compound, space group, system, theory, remark, calculated energy gap [eV], expt.
BeMnSe₂, I4̄2d, -, HSE06, not the ground state, 2.18, -
C₆TiW₃Zr₂, P4mm, fixed Ta₂W₃TiC₆ cell, r2SCAN, -, 0.00, -
stannite-type Cu₂GeMnSe₄, -, -, HSE06, -, 1.05, Cu2GeMnSe4 (Pmn21): band gap 1.48 eV
As₅B₂In₃, Imm2, "+3% (100) biaxial strain, out-of-plane dimension fixed", PBEsol, -, 0.00, -
AlIn₂N₂P, P3m1, -, r2SCAN, -, 0.00, -
C6H14N4O4S2, P-1, at 0.5 GPa, evGW0@r2SCAN, -, 6.07, -
GePbSe₄Sr, Ama2, "+1.2% shear, axes [100] and [010]", HSE06, -, 2.24, -
Zr3AlN, Cmcm, -0.8% biaxial strain in the (010) plane, HSE06, -, 0.00, -
Se₂TaTe₂Zr, P3̄m1, P = 1 GPa, HSE06+D3(BJ), -, 0.00, -
MgSSe₂Zn₂, Cmc2₁, -, HSE06, -, 3.21, -
Mo₂Si₂V, P4/mbm, -, r2SCAN, -, 0.00, -
CdGeI₄, C2/m, P = 2 GPa, r2SCAN+rVV10, -, 2.03, -
C5H5Br5, P21/c, at 8 GPa, SCAN, -, 3.69, -
Br₄Cs₂Mn, I4/mmm, fixed Cs₂MnCl₄ cell, HISS, -, 4.01, -
CdPdPt₄Sb, P4/mmm, -, WC, -, 0.00, -
HfSiO4, I41/amd, -, HSE06@PBE, -, 7.45, HfSiO4 (amorphous): band gap 6.0 eV